Simulation summary

tetragonal SrTiO3 (I4/mcm); DFT-HSE06; calculated bandgap 3.37 eV [measured: band gap = 3.26 eV (perovskite, single crystal, 3 K, optical absorption)]
NiF2 (nickel fluoride) (R-3m), external pressure of 3 GPa; rev-vdW-DF2; calculated bandgap 1.10 eV [measured: NiF2 (P42/mnm) at ambient pressure: band gap = 9.0 eV]
InNbO4 (indium niobium oxide) (C2/m); HSE06@PBE; calculated bandgap 5.29 eV
PbZrO3 (P4mm), +2% biaxial strain in the (001) plane, other dimensions held; HSE06@PBE; calculated bandgap 3.14 eV
MgCdS2 (magnesium cadmium sulfide) (P3m1), cell parameters taken from MgCdSe2; HSE06@PBE; calculated bandgap 2.39 eV
Zn5SeTe4 (Imm2), +2.25% biaxial strain in the (001) plane; DFT-PBE; calculated bandgap 0.95 eV
WPBr (P-6m2); vdW-DF; calculated bandgap 0.00 eV
tetragonal SrSnO3 (I4/mcm), -1.5% biaxial strain in the (100) plane; rSCAN; calculated bandgap 2.61 eV [measured: unstrained SrSnO3 (Pnma): band gap = 3.93 eV]
ZrTe5 (zirconium telluride) (Cmcm); HSE03 (remark: doubtful: the step to a band edge, which was taken from another method's bands, may not hold here); calculated bandgap 0.00 eV [measured: band gap = 0.04 eV (255 K, ARPES)]
AuAgI2 (gold silver iodide) (R3m); DFT-PBEsol; calculated bandgap 0.17 eV
Ba2SnTiO6 (P4/mmm), started as P4/mmm; DFT-PBE; calculated bandgap 2.22 eV
Pd2Si (palladium silicide) (Fm-3m), (001) plane strained biaxially by +1.5%; DFT (LDA); calculated bandgap 0.00 eV [measured: unstrained Pd2Si (P-62m): band gap = 0 eV (a metal, no gap)]
SnGeSiN4 (Pm); PBE+D3(BJ); calculated bandgap 1.81 eV
W3MoS8 (P-6m2); PW91; calculated bandgap 0.83 eV [measured: Mo0.25W0.75S2 (alloy, P63/mmc): band gap = 2.27 eV (1 layer, 300 K, scanning tunnelling spectroscopy)]
Cs2ZnS2 (cesium zinc sulfide) (Ibam); HSE06@PBE; calculated bandgap 4.09 eV
cubic AlAs, [110], [001] shear strain component = +6.75%; HSE06@PBE; calculated bandgap 1.68 eV [measured: unstrained AlAs (F-43m): band gap = 2.2 eV (0 K)]
TiSi3O8 (P3m1); revTPSS; calculated bandgap 4.44 eV
Mg5ZnO6 (magnesium zinc oxide) (P2/m), uniaxial [001] strain of -3.6%; HSE06@PBE; calculated bandgap 5.46 eV
Zn5S4Se (R3m); DFT-PBE; calculated bandgap 1.46 eV
MgCuSn2H6 (Amm2); SCAN; calculated bandgap 0.00 eV
TaPt2Si3 (tantalum platinum silicide) (Pmc2_1); DFT-r2SCAN; calculated bandgap 0.00 eV
PbHfO2S (P4/mmm), external pressure of 3 GPa; HSE06@PBE; calculated bandgap 2.04 eV
YSc4InN6 (yttrium scandium indium nitride) (P4mm); DFT (LDA) (remark: doubtful: the gap is so narrow that the bands may be crossed or inverted); calculated bandgap 0.06 eV
LaYAl2O6 (R32), +2.4% uniaxial strain along [0001]; DFT-HSE06; calculated bandgap 6.24 eV